Crystal  Space group  System  experimental value  Functional  Remark  Highest Γ-point phonon frequency [cm-1]
antifluorite K2S  -  -  -  DFT-PBE  without LO-TO splitting  156
B2AsSb  P3m1, #156  -2.4% biaxial strain in the (0001) plane, other dimensions held  -  PW91  without LO-TO splitting  669
SnSi2O6  C2, #5  +3% uniaxial strain along [100]  -  PET-MAD-S 1.6 (machine-learned potential)  without LO-TO splitting  1063
K2GeBr6  Fm-3m, #225  -  -  PET-OMat-S (machine-learned potential)  without LO-TO splitting  212
zinc-blende ScN  F-43m, #216  -  ScN (Fm-3m): highest zone-centre phonon 340.7 cm⁻¹ (film, spectroscopic ellipsometry)  BLYP  without LO-TO splitting  471
Ba2InSbO6  P4/mmm, #123  -  -  SevenNet-l3i5 (machine-learned potential)  without LO-TO splitting  659
kalsilite (KAlSiO4)  P6_3, #173  -1% biaxial strain in the (0001) plane  -  DFT-PBEsol  without LO-TO splitting  1098
La2O2Te  I4/mmm, #139  -  -  DFT-PBE  without LO-TO splitting  405
WZ AlAs  -  on the lattice of GaAs  unstrained AlAs (zinc blende, F-43m): highest zone-centre phonon 363 cm⁻¹ (Raman)  DFT-r2SCAN  without LO-TO splitting  370
GaP  P6_3mc, #186  on the lattice of GaAs  unstrained GaP (zinc blende, F-43m): highest zone-centre phonon 367.3 cm⁻¹ (300 K, Raman scattering)  WC  without LO-TO splitting  317
4H-SiC  -  +0.8% uniaxial strain along [1-100]  unstrained SiC (3C (zinc blende), F-43m): highest zone-centre phonon 797.5 cm⁻¹ (292 K, FTIR reflectance)  DFT-PBEsol  without LO-TO splitting  905
NbTe2  R3m, #160  -  NbTe2 (monoclinic distorted 1T, C2/m): highest zone-centre phonon 254.1 cm⁻¹ (Raman spectroscopy)  rVV10  without LO-TO splitting  223
3R-CaSi2  -  -  CaSi2 (layered Zintl phase, R-3m): highest zone-centre phonon 415 cm⁻¹ (powder, Raman spectroscopy)  MACE-MPA-0 (machine-learned potential)  without LO-TO splitting  358
Mg5S2Se2Te  I4mm  -  -  PET-MAD-S 1.6 (machine-learned potential)  without LO-TO splitting  357
Ge2Sc2Se2Te3  Cm, #8  -  -  PET-OMat-S (machine-learned potential)  without LO-TO splitting  218
Cs2PtCl4  P4/mmm, #123  -  -  DFT-PBE  without LO-TO splitting  311
Cd4SSe2Te  Pm  -  -  DFT-PBEsol  without LO-TO splitting  259
Pt7Au  Fm-3m  -  -  PET-OMat-S (machine-learned potential)  without LO-TO splitting  187
TaMoC2  P4/mmm, #123  -  -  PET-MAD-S 1.6 (machine-learned potential)  without LO-TO splitting  526
HfSnGe2O8  I-4, #82  -  -  MACE-MPA-0 (machine-learned potential)  without LO-TO splitting  741
MgBe2P2  P-3m1  -  -  DFT-PBEsol  without LO-TO splitting  526
CoNi4Si10  Immm, #71  -  -  GFN1-xTB (tight binding)  without LO-TO splitting  343
ordered Cd0.5Zn0.5Te  P3m1, #156  -  -  PET-OMat-S+D3(BJ) (machine-learned potential)  without LO-TO splitting  177
magnesite (MgCO3)  R-3c, #167  +3% biaxial strain in the (0001) plane, other dimensions held  unstrained MgCO3 (R-3c): highest zone-centre phonon 1446 cm⁻¹ (single crystal, Raman)  DFT-PBE  without LO-TO splitting  1380